[r2SCAN meta-GGA] triclinic NbVF6 (space group P-1, No. 2): computed E_g^dir = 0.45 eV
[DFT (PBE)] monoclinic BaSe2 (space group C2/c, No. 15): computed E_g^dir = 0.74 eV
[PBE0] orthorhombic MgBeF4 (space group Cmcm, No. 63): computed E_g^dir = 10.34 eV, density = 2.80 g/cc, signed distance to the hull of all other phases (positive above) = 38 meV atom⁻¹
[HSE06 hybrid DFT] monoclinic HfBr4 (space group P2/c, No. 13): computed E_g^dir = 4.22 eV
[HSE06 hybrid DFT] monoclinic AgCu3S2 (space group P21, No. 4): computed E_g^dir = 0.97 eV
[HSE06 hybrid DFT] NH4I7 (space group R3m): computed E_g^dir = 2.65 eV
[HSE06 hybrid DFT] rhombohedral La2ZnTiO6 (space group R-3, No. 148): computed E_g^dir = 4.85 eV; vs measured: La2ZnTiO6 (P21/c): band gap 3.9 eV (powder, diffuse reflectance)
[HSEsol] cubic Li2Mg3Te4 (space group P-43m, No. 215): computed E_g^dir = 3.35 eV, density = 3.70 g/cc
[r2SCAN meta-GGA] Zn3WN4 (space group P-43m): computed E_g^dir = 2.74 eV
[r2SCANh] Li4GeO4 (space group P-43m): computed E_g^dir = 5.97 eV, density = 3.39 g/cc, signed distance to the hull of all other phases (positive above) = 136 meV atom⁻¹
[HSE06 hybrid DFT] monoclinic Hg2AsCl2 (space group C2/m, No. 12): computed E_g^dir = 2.53 eV
[HSE06 hybrid DFT] monoclinic HgAuSCl (space group P21/m, No. 11): computed E_g^dir = 3.83 eV
[HSE06 hybrid DFT] CsAuO (space group I4/mmm): computed E_g^dir = 2.50 eV
[r2SCANh] cubic Ba2ZnWO6 (space group Fm-3m, No. 225): computed E_g^dir = 4.40 eV, density = 7.72 g/cc, signed distance to the hull of all other phases (positive above) = -18 meV atom⁻¹
[r2SCAN+rVV10] tetragonal SrThF6 (space group P42/m, No. 84), no spin: computed E_g^dir = 7.52 eV
[HSE06+D3] (C12H8Cl)Cl (space group P-1): computed E_g^dir = 3.58 eV, density = 1.57 g/cc
[HSE06 hybrid DFT] RhO(OH) (space group R3m): computed E_g^dir = 3.45 eV
[DFT (PBE)] CaCu2O4 (space group I41/a), no spin: computed E_g^dir = 0.69 eV
[r2SCAN+rVV10] orthorhombic Ag2BaSnS4 (space group I222, No. 23): computed E_g^dir = 1.21 eV
[HSE06 hybrid DFT] orthorhombic RbAlH2 (space group Pnma, No. 62): computed E_g^dir = 1.63 eV
[r2SCAN+U+rVV10] tetragonal K2MgCrCl6 (space group I4/mmm, No. 139): computed E_g^dir = 1.21 eV
[HSE06 hybrid DFT] LiPO3 (space group I-42d): computed E_g^dir = 7.97 eV
[r2SCAN+rVV10] tetragonal LiMn4P3 (space group I-4m2, No. 119): computed E_g^dir = 0.40 eV
[HSE06 hybrid DFT] monoclinic Cs6Cd2O5 (space group C2/m, No. 12): computed E_g^dir = 2.85 eV